Computed values

Mg2BaSi2O7 (Cmcm)
functional: HSE
calculated E_g: 6.11 eV

OsBa3N3 (P63/m)
functional: HSE
calculated E_g: 0.49 eV

SrLaGa3O7 (Cmm2)
functional: HSE
calculated E_g: 5.02 eV

V24Sr11BaO72 (Pm)
functional: r²SCAN
calculated E_g: 3.09 eV

cadmium silicon phosphide (CdSiP2) (I-42d)
functional: r²SCAN
calculated E_g: 1.61 eV
expt.: band gap = 2.2 eV (chalcopyrite, 0 K)

BiMgO3 (R3)
functional: DD-RSH-CAM with spin-orbit coupling
calculated E_g: 2.76 eV

CdCuSb (F-43m)
functional: HSE
calculated E_g: 0.00 eV

UC5O6N2H2 (C2/c)
functional: r2SCAN+rVV10
calculated E_g: 2.28 eV

AuGe2Si21O48 (C2)
functional: HSE
calculated E_g: 1.21 eV

MoHf15Y16O56 (R-3m)
functional: HSE
calculated E_g: 2.13 eV

Zn4BeS5 (I-4)
functional: HSE
calculated E_g: 3.88 eV

CuPt-ordered Ga2AsP (R3m)
functional: HSE
calculated E_g: 1.86 eV
expt.: Ga2AsP (alloy, F-43m): band gap = 2.0 eV (300 K)

Cd3Cu2Cl8 (C2/m)
functional: HSE
calculated E_g: 3.22 eV

TmPr15I16O80 (C2)
functional: HSE
remark: 4f levels left out
calculated E_g: 3.16 eV

GaRbSe2 (C2/c)
functional: HSE
calculated E_g: 3.37 eV

Al8C5N (R-3m)
functional: r²SCAN
calculated E_g: 0.00 eV